Computed values

[r2SCAN meta-GGA] ordered Si0.5Ge0.5S2 (space group C2): mean atomic volume = 23.2 Å3/atom
[HSE06 hybrid DFT] Pd3Sn (space group Fm-3m): N(E) within ~0.2 eV of E_F = 0.316 states/eV per atom, mean Fermi velocity ⟨v_F⟩ = 11.10 10⁵ m/s
[PET-OMat-S (machine-learned potential)] Tb3ZrAs4 (space group Cmmm) (remark: without LO-TO splitting): top zone-centre optical mode = 202 cm^-1
[HSE03] gamma′-Ni3Al (space group Pm-3m): N(E) within ~0.2 eV of E_F = 0.255 states/eV per atom, spin polarisation in the vicinity of the Fermi level = 14.12 %, modulus of rigidity (Hill average) = 83.87 GPa, modulus of elasticity (Hill average) = 217.5 GPa, C11 = 234.7 GPa, C12 = 150.1 GPa; vs measured: shear modulus = 77 GPa (γ', polycrystalline average), Young's modulus = 203.1 GPa (cubic L12, ceramic, 300 K), C11 = 223 GPa (single crystal, 300 K), C12 = 148 GPa (γ')